orthorhombic ordered Sn0.25Ge0.25Si0.5O2 in Pmmm, orthorhombic, +2.4% uniaxial strain along [010] | rSCAN | hole eff. mass (directional harmonic avg.) 1.476 m0 | E_strained − E_unstrained 7.643 meV atom⁻¹ | uniaxial stress (+ tensile, − compressive) 11.08 GPa
orthorhombic Sn2AsF in Pmn21, orthorhombic, at 1 GPa | DFT (LDA) (remark: doubtful: the gap is so narrow that the bands may be crossed or inverted) | calculated band-gap energy 0.1 eV
rhombohedral ordered Mg0.5Zn0.5O in R3m, rhombohedral | DFT-PBE | energy difference ΔE with respect to the P-4m2 ordered configuration 1.481 meV atom⁻¹
Ir2GeSi2 in I4/mmm, +2.25% biaxial strain in the (001) plane | revPBE | electronic density of states near the Fermi level (within about 0.2 eV) 0.468 states/eV per atom
cobalt bromide CoBr2, ultrathin sheet, +1.5% biaxial strain in its plane | SevenNet-l3i5 (machine-learned potential) | E_strained − E_unstrained 2.963 meV atom⁻¹ | mean in-plane stress (σxx + σyy)/2 (negative in compression) 0.772 N/m
In3Al2GaSe4Te2, ultrathin sheet | PBE0@PBE | calculated lowest direct band-gap energy E_dir 2.991 eV
orthorhombic tungsten ruthenium phosphide WRuP2 in Pmn21, orthorhombic | DFT-PBEsol | d_max from W to its first coordination shell 2.470 angstrom
trigonal rhodium selenide RhSe2 in P-3m1, trigonal | PBE+D3(BJ) | mean atomic volume 19 Å³ per atom; vs experiment: RhSe2 (Pa-3): volume = 17.84 Å³/atom (diffraction)
rhombohedral ordered Ge0.25Sn0.375Si0.375 in R3m, rhombohedral, at 0.5 GPa | GFN1-xTB (tight binding) | mean atomic volume 26 Å³ per atom
cubic LaScO3 | DFT-PBE | mean atomic volume 14 Å³ per atom; vs experiment: LaScO3 (Pnma): volume = 13.31 Å³/atom (diffraction)
layered hexagonal AlN in P63/mmc, hexagonal, +0.75% biaxial strain in the (10-10) plane | rev-vdW-DF2 | E_strained − E_unstrained 1.053 meV atom⁻¹ | average of the two in-plane principal stresses (tension taken as positive) 2.256 GPa
AgNiAsCl in R3m | vdW-DF-cx | electronic density of states near the Fermi level (within about 0.2 eV) 0.680 states/eV per atom | average electron speed at the Fermi level 2.781 10⁵ m/s